Computed values

Within LDA, tetragonal ZnZrHf (space group #107) is found to have a theoretical band gap Eg of 0.00 eV. Within rev-vdW-DF2, an isolated sheet of 2H-tungsten telluride (4 layers) is found to have an avg. NN distance rNN of 2.734 angstrom, a thickness between the outermost atoms of 24.97 angstrom and an average interlayer spacing of 7.112 angstrom. trigonal Al3NiSc2 (space group #164) was studied in PBEsol, where its B0 equals 95 GPa. Within PBE, a (0001) thin film of RhPt2 (about 14 Å thick ({111} on the underlying cubic axes), with Ni for the outermost Pt) is found to have an avg. NN distance rNN of 2.613 angstrom, a thickness between the outermost atoms of 10.80 angstrom and a substituent–host nearest-neighbor distance in the film of 2.532 angstrom. An isolated sheet of γ-gallium(II) selenide (space group #160) (1 layer) was studied in HSE06@PBE, where its theoretical band gap Eg equals 2.86 eV. Experiment gives GaSe (R3m) a band gap of 3.5 eV (film, doped, 1 layer, 77 K, Scanning tunnelling spectroscopy). Within PBE, a neutral N vacancy defect (Vac_N) in cubic CdFeCs2C6N6 (space group #225) (32-atom cell) is found to have a M_tot per cell of 1 μB and a largest on-site spin moment of 0.375 μB. Neutral antisite C on the N sublattice (C_N) in rhombohedral TaHfCN (space group #160) (28-atom cell) was studied in r2SCAN, where its mean radial displacement of the defect's first coordination shell (positive outward) equals -0.042 angstrom and its largest displacement of a host atom equals 0.062 angstrom. Within PET-OMAD-S (machine-learned potential), rhombohedral GePbCSn (space group #160) is found to have a formation energy of 0.83 eV atom⁻¹. Within rigid-ion Morse (force field), the (010) surface of monoclinic ZrO2 (space group P21/c) (10.5 Å film) is found to have an E_surf of 3.87 J/m2. As measured, ZrO2 (monoclinic, P21/c) has a mean surface energy of 2.9 J/m² (surface enthalpy, hydrated surface, averaged over facets, calorimetry on nanoparticles). tetragonal Ca2Sr2AsPBr2 (space group #139) was studied in r2SCAN (remark: doubtful: so small a gap may close between the k-points), where its theoretical band gap Eg equals 0.06 eV. 2H-WSSe (space group #186) was studied in GLLB-SC, where its electron band mass equals 0.49 m0. Within LDA, the (10-11) surface of Ge3Si (space group R-3m) (6.8 Å film, hydrogen-capped) is found to have a conduction band minimum below the vacuum level of 3.68 eV.